Computed values

1. tetragonal scheelite BiVO4 [I41/a], Cr substituting for V, 1 in 4: r2SCAN0 (remark: doubtful: the cells may differ in a second way, such as a distortion that only some of them made, so their differences needn't come from the stated change) calculated maximum bandgap in the neighbourhood of the Fermi energy 3.305 eV, calculated E_LUMO − E_HOMO 3.305 eV
2. CaFeO2Cl [C2/m]: HSE06 hybrid DFT (remark: not the ground state) calculated maximum bandgap in the neighbourhood of the Fermi energy 2.837 eV, calculated E_LUMO − E_HOMO 2.837 eV, largest single-site spin moment (m_max) 4.176 μ_B
3. Ba4AsSe2Cl [P2/m], S substituting for As, 1 in 4: BLYP calculated maximum bandgap in the neighbourhood of the Fermi energy 0.539 eV, calculated E_LUMO − E_HOMO 0.000 eV
4. kesterite copper zinc tin selenide [I-4], Ir substituting for Sn (IrSn), 20% Ir: HSE06 hybrid DFT calculated maximum bandgap in the neighbourhood of the Fermi energy 0.859 eV, calculated E_LUMO − E_HOMO 0.000 eV; vs lab value: undoped Cu2ZnSnSe4 (tetragonal, I-4): band gap 1.0 eV
5. silver orthoarsenate [R3c], Au substituting for Ag (AuAg), 1 in 12: HISS calculated maximum bandgap in the neighbourhood of the Fermi energy 2.214 eV, calculated E_LUMO − E_HOMO 2.214 eV; vs lab value: undoped Ag3AsO4 (P-43n): band gap 1.55 eV (powder, diffuse reflectance)
6. AlPO4 [Cmcm]: HSE06 hybrid DFT calculated maximum bandgap in the neighbourhood of the Fermi energy 7.289 eV, calculated E_LUMO − E_HOMO 7.289 eV; vs lab value: AlPO4 (phase not stated): optical gap 8.1 eV
7. thallium tetrafluoroaluminate [C2/c], neutral vacancy on the F sublattice (VF) (2-fold site), 24-atom cell: HISS calculated maximum bandgap in the neighbourhood of the Fermi energy 3.587 eV, calculated E_LUMO − E_HOMO 1.113 eV, total magnetization of the cell 1 μ_B, largest single-site spin moment (m_max) 0.033 μ_B
8. ordered Rb1.5Na0.5WO4 [P-3m1]: HSE06 hybrid DFT calculated maximum bandgap in the neighbourhood of the Fermi energy 6.495 eV, calculated E_LUMO − E_HOMO 6.495 eV
9. Al4 Ba1 S6 Se1 [P1], middle pair: DD-RSH-CAM calculated maximum bandgap in the neighbourhood of the Fermi energy 4.740 eV, calculated E_LUMO − E_HOMO 4.740 eV
10. Al10 Ge2 O19 [Cmc2_1], F substituting for O (FO) (site 15 of 15), 1 in 38: r2SCAN+D3(BJ) calculated maximum bandgap in the neighbourhood of the Fermi energy 1.639 eV, calculated E_LUMO − E_HOMO 0.887 eV
11. Ag2 Li1 Nb1 Se4 [P-42m]: SCAN+rVV10 calculated maximum bandgap in the neighbourhood of the Fermi energy 1.364 eV, calculated E_LUMO − E_HOMO 1.364 eV
12. Al3 Ga2 N4 P1 [I-4m2], C substituting for N (CN) (next to 4 Al), 1 in 20: r2SCAN meta-GGA calculated maximum bandgap in the neighbourhood of the Fermi energy 0.266 eV, calculated E_LUMO − E_HOMO 0.000 eV
13. MgCdSi2P4 [I-4], Zn substituting for Cd, 1 in 4: HSE06 hybrid DFT calculated maximum bandgap in the neighbourhood of the Fermi energy 2.064 eV, calculated E_LUMO − E_HOMO 2.064 eV
14. trisodium bismuthide [P-3c1]: HSE06 hybrid DFT calculated maximum bandgap in the neighbourhood of the Fermi energy 0.204 eV, calculated E_LUMO − E_HOMO 0.204 eV; vs lab value: Na3Bi (6-layer polytype, P63/mmc): band gap 0.07 eV (film, 4 layers, 4.5 K, scanning tunnelling spectroscopy)
15. wurtzite magnesium selenide [P6_3mc]: sX-LDA calculated maximum bandgap in the neighbourhood of the Fermi energy 3.123 eV, calculated E_LUMO − E_HOMO 3.123 eV; vs lab value: MgSe (zincblende, F-43m): band gap 4.0 eV
16. Pd2SeS3 [P21]: r2SCAN meta-GGA calculated maximum bandgap in the neighbourhood of the Fermi energy 0.305 eV, calculated E_LUMO − E_HOMO 0.305 eV